## HfNi6Ge6 in P6/mmm
r²SCAN+SOC results
atomic volume: 13 Å³ per atom

## CdZnPbO4 in P2/m
r²SCAN results
atomic volume: 13 Å³ per atom

## Cu5Ag4 in I4/m
GGA-PBEsol results
atomic volume: 14 Å³ per atom

## La2IrO5 in I4/m, at 2.5 GPa
r²SCAN results
atomic volume: 15 Å³ per atom

## Zr3PdNiCuAl3 in P-6, +0.75% biaxial strain in the (11-20) plane
GGA-PBEsol results
atomic volume: 16 Å³ per atom

## BaMgCu in P4/nmm, +2% biaxial strain in the (001) plane
GGA-PBEsol results
atomic volume: 28 Å³ per atom

## Ag2CdGeSe2Te2 in P1
PET-MAD-S 1.6 (machine-learned potential) results
atomic volume: 30 Å³ per atom

## C4H20Cl6Ir2O6 in P-1, +0.8% biaxial strain in the (001) plane
r²SCAN+D3(BJ)-ATM results
atomic volume: 11 Å³ per atom

## C3H5N9 in P-1, +1.5% biaxial strain in the (001) plane
HSE06+D3 results
atomic volume: 10 Å³ per atom
experiment: unstrained C3H5N9 (P-1): volume = 9.92 Å³/atom (150 K, diffraction)

## Ba5Bi2OTe in P4/mmm
r²SCAN results
atomic volume: 40 Å³ per atom

## MoCr4Al in F-43m
DFT-LDA results
atomic volume: 12 Å³ per atom

## enargite-type copper selenophosphate, +3% uniaxial strain along [100]
SevenNet-l3i5 (machine-learned potential) results
atomic volume: 21 Å³ per atom
experiment: unstrained Cu3PSe4 (Pmn21): volume = 20.39 Å³/atom (diffraction)